In the lab, SZn (16-layer polytype, P63mc) shows a volume of 19.78 Å³/atom (diffraction). At the DFT-PBEsol level, 9R-SZn shows a V/N of 19.2 Å³ per atom.

At the rSCAN level, BeHg3S4 (P-43m) (under 2 GPa) shows a V/N of 21.9 Å³ per atom.

At the DFT-PBEsol level, Mn3Pt (Pm-3m) (UUD spin structure) shows a V/N of 12.2 Å³ per atom.

According to AM05, AgGa2Ta (P4/mmm) has a V/N of 15.7 Å³ per atom.